Computed values

Task: estimate the HSE result for the strontium ruthenium iridium sulfide SrRuIrS6 (No. 149).
Answer: enthalpy of formation -0.56 eV/atom

Q: What does SCAN0 give for beta-CuCNS (No. 186)?
A: The calculated direct gap Eg,dir is 4.481 eV.
When CuCNS (rhombohedral beta-CuCNS, R3m) is measured, the smallest direct gap is 3.84 eV (film, UV-vis absorption).

Q: What does HSE give for Ag2MnGeS4 (I-4)?
A: The largest on-site spin moment is 4.459 Bohr magnetons.

Task: estimate the PET-OMat-S+D3(BJ) (machine-learned potential) result for BiTeS2 (No. 5).
Answer: compression modulus 20 GPa

Task: estimate the LDA result for the Ta-Ag-Pd compound Ta2AgPd3 (No. 6).
Answer: electronic DOS in a window of about ±0.4 eV centered on the Fermi energy 0.647 states/eV per atom

Q: What does LDA give for the scandium palladium gallium germanide Sc3PdGa3Ge2 (No. 189)?
A: The calculated E_gap is 0.00 eV.

Task: estimate the PET-OMAD-S (machine-learned potential) result for Ta2O5 (C2/m).
Answer: softest optical mode frequency at q = 0 (negative if unstable) 82.33 cm-1

Task: estimate the r²SCAN result for the In-Ga compound In2Ga (No. 12) (lattice parameters set to In2Sn values) (remark: without LO-TO splitting).
Answer: maximum zone-center phonon frequency (no LO-TO splitting) 92 cm-1